{"formula": "Th3N4", "sg": "R-3m", "xc": "r2SCAN", "unit-cell parameter a [Å]": 3.875, "c [Å]": 27.472, "experimental value": "a = 3.871, c = 27.385 Å (Al4C3 type, 298 K, X-ray powder diffraction)"}
{"formula": "orthorhombic BaI2", "sg": "Pnma", "xc": "HSEsol", "unit-cell parameter a [Å]": 8.781, "unit cell dimension b [Å]": 5.281, "c [Å]": 10.591, "experimental value": "a = 8.922, b = 5.304, c = 10.695 Å (diffraction, on the paper's own axes)"}
{"formula": "L12 ErPt3", "xc": "r2SCAN", "unit-cell parameter a [Å]": 4.068, "experimental value": "a = 4.05 Å (ordered Cu3Au type)"}
{"formula": "uvarovite garnet Ca3Cr2Si3O12", "xc": "vdW-DF2", "unit-cell parameter a [Å]": 12.243, "experimental value": "a = 11.97 Å (uvarovite)"}